First-principles data

| formula | symmetry | functional | result | expt. |
|---|---|---|---|---|
| tetragonal SrCuO₂ | - | HSE06+D3 | net magnetic moment 0.00 μB/atom | - |
| Sr₂Mn₂BiAs₃ | Cm | DFT (r2SCAN) | formation energy -0.87 eV/atom | - |
| NaLuCl₄ | P2/c | r2SCAN+rVV10 | strongest infrared line 268 cm⁻¹; strength of the strongest infrared line 182 km/mol per formula unit; strength per volume of all the infrared lines 5.77 km/mol per Å³; highest vibration at Γ, without the longitudinal shift 300 cm⁻¹ | - |
| ScVCl₂F₄ | P1 | r2SCANh | calculated band gap 2.43 eV | - |
| Cd₃Si₁₃P₁₂Cl₁₀ | P31m | r2SCAN+rVV10 | formation energy -0.61 eV/atom | - |
| nickel sesquioxide | R3̄c | DFT (r2SCAN) | formation energy -1.07 eV/atom | Ni2O3 (phase not stated): formation enthalpy = -489.5 kJ/mol |
| thallium indium disulfide-II | R3̄m | r2SCANh | volume 24.1 Å³/atom | volume = 23.39 Å³/atom (diffraction) |
| rocksalt rubidium iodide | - | hybrid DFT (HSE06) | calculated band gap 4.91 eV | band gap = 6.3 eV (NaCl structure) |